Simulation summary

r²SCAN gives the Ag-Au-Bi compound Ag2AuBi (F-43m) a formation energy per atom of 0.14 eV per atom.
GGA-PBE predicts that MnP-type platinum silicide has a cell volume per atom of 15.4 Å^3/atom. When it is measured, the volume is 14.79 Å³/atom (diffraction).
WC gives an ultrathin sheet of GaS4SbSn a theoretical minimum direct band gap of 0.811 eV.
GGA-PBEsol gives half-Heusler PtSbSc a mh* (harmonic average over directions) of 0.224 mₑ, a shear modulus (VRH average) of 58.81 GPa, a modulus of elasticity (Hill average) of 152.5 GPa, an elastic constant C11 of 189.3 GPa and an elastic constant C12 of 93.11 GPa.